Calculations on Cs5RbI6 (cesium rubidium iodide) (space group P2/m) with PBE yield a mean atomic volume of 50.0 A^3/atom.

With PBE, we obtain for intermetallic FeAgGa2 (space group Amm2) a ΔE_f of 0.10 eV/atom.

With PBEsol, we obtain for VCoSi (vanadium cobalt silicide) (space group Pnma) (-1.5% biaxial strain parallel to (001)) an a-axis length of 5.803 Å, a unit-cell parameter b of 3.467 Å, a c-axis lattice parameter of 6.831 Å, a mass density of 6.667 g/cm^3, an average nearest-neighbor distance of 2.295 Å and a shortest bond length from Co to its first coordination sphere of 2.213 Å. As measured, VCoSi (Pnma) has a = 5.941 Å (powder, Guinier X-ray diffraction, on the paper's own axes).

With PET-OMat-S (machine-learned potential), we obtain for Mg3MnO4 (magnesium manganese oxide) (space group Pm-3m) ((001) plane strained biaxially by +2%, remaining dimensions unchanged) a strain energy of 8.085 meV atom⁻¹ and a ⟨σ_∥⟩ (tension positive) of 5.983 GPa.

With PBE+rVV10L, we obtain for intermetallic TiNbRu2 (space group P4/mmm) (remark: doubtful: it includes the strain energy of another functional's geometry) a ΔE_f of -0.48 eV/atom.

With SevenNet-0 (machine-learned potential), we obtain for TaWCN (space group Cm) (+1.5% strain applied along the [010] axis) a mean atomic volume of 11.1 A^3/atom.

With Stillinger-Weber (force field), we obtain for Hg4SSeTe2 (space group P3m1) a mean atomic volume of 29.9 A^3/atom.

With r2SCAN, we obtain for 2H-silicon carbide (space group P6_3mc) (-0.5% strain applied along the [0001] axis) a calculated bandgap of 2.69 eV. In experiments on unstrained SiC (2H, P63mc), the band gap is 3.2 eV.

With SevenNet-0 (machine-learned potential), we obtain for westerveldite (iron arsenide) (remark: doubtful: it relaxed to a cell whose proportions differ from the given one's by over 8%) a mean atomic volume of 13.4 A^3/atom. Experiment gives it a volume of 13.81 Å³/atom (diffraction).

Calculations on Al2AsSb (space group P-4m2) with PBEsol yield a ΔE_f of -0.25 eV/atom.

Calculations on CdCu3S2Se2 (space group P3m1) with PET-OMAD-S (machine-learned potential) yield a C44 of 7.94 GPa.

With AM05, we obtain for Mg2SSe (space group P-4m2) a bulk modulus of 52 GPa.

Calculations on ZrTaVSi6 (zirconium tantalum vanadium silicide) (space group P2) (uniaxial strain ∥ [010]: +1.5%, transverse dimensions constant) with r2SCAN yield a density of states within about 0.2 eV of the Fermi energy of 0.267 states/eV per atom, a strain energy of 4.202 meV atom⁻¹ and a uniaxial stress (+ tensile, − compressive) of 6.200 GPa.

Calculations on an atomically thin sheet of LuTaS2Se2 (+0.5% equibiaxial in-plane strain) with rSCAN yield a density of states within about 0.2 eV of the Fermi energy of 0.088 states/eV per atom.

Calculations on FeAlO3 (iron aluminum oxide) (space group R32) with PET-OMat-S (machine-learned potential) (remark: without LO-TO splitting) yield a highest phonon wavenumber at q = 0 (without LO–TO splitting) of 666 1/cm.

Calculations on Au4NF (space group I-4m2) with PBEsol yield a density of states within about 0.2 eV of the Fermi energy of 0.337 states/eV per atom.

Calculations on β-gallium selenide with HSE06@PBE yield a calculated bandgap of 1.72 eV. In experiments on it, the band gap is 2.09 eV (hexagonal).

Calculations on graphite (C) (space group P63/mmc) (-0.5% biaxial strain in the (0001) plane) with GFN1-xTB (tight binding) yield a lowest zone-centre optic mode frequency (negative when imaginary) of 20.90 1/cm.

With PBEsol, we obtain for hexagonal pentatantalum trisilicide (space group P6_3/mcm) (-2% biaxial strain parallel to (0001)) a calculated bandgap of 0.00 eV. Measurements on unstrained Ta5Si3 (hexagonal, P63/mcm) find a band gap of 0 eV (metallic, no gap).

Calculations on K4HgP2 (potassium mercury phosphide) (space group R-3m) with GW (G0W0@PBE) yield a calculated bandgap of 1.88 eV.

Calculations on intermetallic W4Mo3 (space group C2/m) with PBEsol yield a ΔE_f of 0.00 eV/atom.

With optB88-vdW, we obtain for SnZrS2Se2 (space group P3m1) a density of states within about 0.2 eV of the Fermi energy of 0.297 states/eV per atom.

With vdW-DF2, we obtain for La2NP (space group R-3m) (-4.5% biaxial strain in the (0001) plane) a mean atomic volume of 23.0 A^3/atom.

Calculations on Sn3Si3N8 (space group P-6) with r2SCAN (remark: doubtful) yield a direction-averaged hole mass m_h (harmonic mean) of 1.525 mₑ.